First-principles data

| Formula | Symmetry | measured | Theory | Incompressibility [GPa] |
|---|---|---|---|---|
| Al₄PAs₂Sb | P3m1, trigonal | - | GGA-PBEsol | 69 |
| hcp Cu | P63/mmc | Cu (Fm-3m): bulk modulus 138 GPa (293 K) | GGA-PBEsol | 168 |
| Li3CaGaTe4 | P-43m | - | PET-OMAD-S (machine-learned potential) | 33 |
| calcite-type AlBO₃ | R-3c, rhombohedral | bulk modulus 207.2 GPa (synchrotron powder XRD in a diamond anvil cell at room temperature) | GGA-PBE | 203 |